First-principles data

## GaS (R-3m)
DFT-LDA results
volume per atom: 20.9 A^3/atom
experimental value: GaS (P63/mmc): volume 21.57 Å³/atom (diffraction)

## MoRu2Ni (P4/mmm)
MACE-MPA-0 (machine-learned potential) results
K_0: 288 GPa

## intermetallic PdCd₂ (P3̄m1)
DFT-LDA results
Θ_D (elastic): 181.1 K

## TaPt (Pmma), -2% uniaxial strain along [001]
r²SCAN results
longest center-to-vertex distance in the Ta coordination polyhedron: 2.950 Å
mean lateral strain ε_lat: 0.573 %

## intermetallic NiPt₅Fe₂ (I4/mmm), -3.6% biaxial strain parallel to (001)
MACE-MPA-0 (machine-learned potential) results
elastic strain energy: 45.57 meV atom⁻¹
average in-plane stress (σ_xx + σ_yy)/2 (tensile > 0): -15.21 GPa

## PbSn2ZnS4 (Cm), +3% biaxial strain in the (100) plane, other dimensions held
r²SCAN results
softest optical mode frequency at q = 0 (negative if unstable): 40.09 cm^-1
average high-frequency dielectric constant: 8.016
long-wavelength refractive index n_∞ averaged over polarisation directions: 2.831

## Cd₃Hg₂SeTe₄ (I4̄m2)
GGA-PBEsol results
K_0: 43 GPa

## AlZr (P-3m1)
GGA-PBEsol results
remark: doubtful
electron-phonon resistivity at 300 K: 54.1 micro-ohm cm
experimental value: AlZr (Cmcm): resistivity 105 μΩ cm (293 K)

## potassium barium phosphide KBaP (F4̄3m)
HSE results
volume per atom: 37.0 A^3/atom

## Rb4AuI3 (Cmmm)
r²SCAN+D4 results
calculated minimum direct band gap: 3.652 eV

## FH₂K₃ (Immm), at 3 GPa
HSE results
volume per atom: 18.9 A^3/atom

## hafnium tantalum aluminum carbide HfTaAlC (P6̄m2)
MACE-MPA-0 (machine-learned potential) results
volume per atom: 15.4 A^3/atom

## gold silver silicide Au₂AgSi (R3̄m)
BEEF-vdW results
near-Fermi-level density of states (DOS, window half-width ≈ 0.2 eV): 0.317 states/eV per atom
Fermi-surface average of v_F: 9.280 10⁵ m/s

## K2BeGeCl6 (R3)
GGA-PBEsol results
hole conductivity effective mass (directional harmonic mean): 5.089 mₑ
Hill shear modulus: 3.09 GPa
VRH-averaged elastic modulus E: 8.15 GPa
elastic constant C11: 15.69 GPa
elastic constant C12: 7.85 GPa

## rhombohedral potassium niobate (R3m), [112̄0] axis strained uniaxially by +1.5%
GGA-PBEsol results
remark: without LO-TO splitting
ω_max(Γ): 575 cm^-1
experimental value: unstrained KNbO3 (R3m): highest zone-centre phonon 600 cm⁻¹ (A1(TO) frequency)

## intermetallic Nb₂Ru (P3̄m1), at 8 GPa
HISS results
softest optical mode frequency at q = 0 (negative if unstable): 202.5 cm^-1

## SrH2PbO2Br2 (Cm)
rMS-RPBEl results
hole conductivity effective mass (directional harmonic mean): 2.134 mₑ

## ruthenium dinitride (RuN₂) (Pnnm), +4.5% uniaxial deformation along [001], cell otherwise fixed
SCAN results
remark: doubtful: the average over energy may be far from the value at the Fermi level itself, and can even change the other way
near-Fermi-level density of states (DOS, window half-width ≈ 0.2 eV): 0.401 states/eV per atom

## In2CdF4 (I4/mmm)
vdW-DF2 results
softest optical mode frequency at q = 0 (negative if unstable): 42.42 cm^-1

## ordered LaIn₀.₅Ga₀.₅ (Fm3̄m)
HSE results
near-Fermi-level density of states (DOS, window half-width ≈ 0.2 eV): 0.338 states/eV per atom
Fermi-surface average of v_F: 5.792 10⁵ m/s

## potassium zirconium tantalum oxide K₂ZrTaO₆ (Fm3̄m)
HSE results
ν_H: 0.259
longitudinal wave speed c_L in a polycrystal: 7.466 km/s
transverse sound velocity v_t of the polycrystalline aggregate: 4.256 km/s
Θ_D (elastic): 590.1 K

## intermetallic Nb₂FePtSn₂ (I4̄2d)
PET-OMat-S (machine-learned potential) results
formation enthalpy: -0.37 eV per atom

## lanthanum scandium sulfide LaScS₂ (P4/mmm)
GGA-PBEsol results
directionally averaged resistivity–mean free path product: 10.37 10⁻¹⁶ Ω m²
(ρλ)_ab: 10.54 10⁻¹⁶ Ω m²
ρ_0λ along c: 10.06 10⁻¹⁶ Ω m²
ν_H: 0.314
longitudinal wave speed c_L in a polycrystal: 5.502 km/s
transverse sound velocity v_t of the polycrystalline aggregate: 2.866 km/s

## intermetallic Ti₃NbAl₄ (C2/m)
r²SCAN+SOC results
volume per atom: 16.2 A^3/atom

## GePb₅Te₆ (C2/m)
SCAN+rVV10 results
formation enthalpy: -0.30 eV per atom

## Ga₂Se₂Te (I4₁md), [001] axis strained uniaxially by -1%
GGA-PBEsol results
elastic strain energy: 0.326 meV atom⁻¹
uniaxial stress σ (positive in tension): -0.371 GPa

## α-nickel(II) sulfide
GGA-PBEsol results
remark: without LO-TO splitting
ω_max(Γ): 290 cm^-1
experimental value: NiS (R3m): highest zone-centre phonon 370 cm⁻¹ (Raman)

## intermetallic InSn (P4/mmm), +2% uniaxial deformation along [100], cell otherwise fixed
HSE results
calculated energy band gap: 0.00 eV
experimental value: unstrained InSn (phase not stated): band gap 0 eV (a metal, no gap)

## intermetallic Ba₂IrCu (R3m)
DFT-LDA results
remark: doubtful
Fermi-surface average of v_F: 2.884 10⁵ m/s

## ZrIrCoAl (F-43m)
HSE results
near-Fermi-level density of states (DOS, window half-width ≈ 0.2 eV): 0.199 states/eV per atom
spin polarisation in the vicinity of the Fermi level: 100 %
Hill shear modulus: 90.15 GPa
VRH-averaged elastic modulus E: 232.1 GPa
elastic constant C11: 272.3 GPa
elastic constant C12: 136.3 GPa

## intermetallic RhPtCuAl (Pmmm)
SCAN results
near-Fermi-level density of states (DOS, window half-width ≈ 0.2 eV): 0.442 states/eV per atom
Fermi-surface average of v_F: 3.582 10⁵ m/s

## B7N5P2 (I-4m2)
TASK results
remark: doubtful
hole conductivity effective mass (directional harmonic mean): 0.371 mₑ